We ran DFT (PBEsol) on chalcopyrite MgSiP2 (I-42d) (+3% uniaxial strain along [100]) and found that its computed lowest direct band-gap energy E_dir is 1.007 eV. Experimentally, unstrained MgSiP2 (chalcopyrite, I-42d) has a band gap of 2.34 eV (UV-vis-NIR transmittance). We ran hybrid DFT (HSE06) on Ba2SH2 (P-3m1) (at 3 GPa) and found that its computed lowest direct band-gap energy E_dir is 3.261 eV. When Zn2MgSe3 (Pmn2_1) (on the lattice of MgZn2S3) is calculated with DD-PBE0, the computed lowest direct band-gap energy E_dir is 3.493 eV. We ran hybrid DFT (HSE06) on MoAl2Ba3O9 (P-3m1) (at 6 GPa) and found that its computed lowest direct band-gap energy E_dir is 3.169 eV.